Simulation summary

formula; space group; system; measured; method; remark; result
Al2B4As3PSb2; Cm; -; -; LDA; -; computed band gap Eg 0.53 eV
Mn3Sn; Pm-3n; constrained to the V3Sn lattice; -; r2SCAN; -; net magnetic moment μ 2.70 μB per atom
Ba2Cu2S5U; C2/m; -; -; PBEsol; without LO-TO splitting; highest-frequency Γ mode without LO–TO splitting 350 1/cm
Mg2Cd8S6TeSe3; Pm; at 6 GPa; -; r2SCAN; -; hole effective mass (harmonic mean over directions) 0.516 mₑ
CdO4Zn3; R-3m; (0001) biaxial strain, ε = +1%; -; r2SCAN; -; "unit cell dimension a 3.125 Å; c-axis length 30.39 Å; D_calc 7.221 g/cm^3; mean distance to the closest neighbouring atom 2.181 Å; shortest center-to-vertex distance in the Cd coordination polyhedron 2.335 Å; maximum distance from Cd to its first-shell neighbors 2.335 Å"
CsH2I4K; I422; -; -; WC; doubtful: it includes the strain energy of another functional's geometry; ΔHf -0.91 eV atom⁻¹
CsF6HgLi; P-31m; -; -; r2SCAN; -; "D_calc 4.624 g/cm^3; mean distance to the closest neighbouring atom 2.207 Å; unit cell dimension a 5.985 Å; c-axis length 10.52 Å"
Co4Ga3Sn; P4/mmm; -1.5% axial strain in the [100] direction; -; r2SCAN; -; "c-axis length 12.18 Å; D_calc 9.517 g/cm^3; mean distance to the closest neighbouring atom 2.493 Å; shortest center-to-vertex distance in the Sn coordination polyhedron 2.688 Å; maximum distance from Sn to its first-shell neighbors 3.216 Å; ⟨ε⊥⟩ 0.462 %"
BeHg2SeTe2; Imm2; -; -; SevenNet-0+D3(BJ) (machine-learned potential); doubtful: it relaxed to a cell whose proportions differ from the given one's by over 8%; atomic volume 27.6 Å³/atom
O3Sc2; Pbca; (100) biaxial strain, ε = +2.4%; unstrained O3Sc2 (Ia-3): volume 11.80 Å³/atom (diffraction); rigid-ion Morse (force field); -; atomic volume 11.9 Å³/atom
Ni3Si; Pm-3m; -; -; LDA; -; atomic volume 10.1 Å³/atom
FeMn2Pd6; Fmmm; sheared by +3% between the [100] and [010] axes; -; MACE-MPA-0 (machine-learned potential); not the ground state; "energy relative to the unstrained structure 3.553 meV per atom; shear component of the stress tensor 2.520 GPa"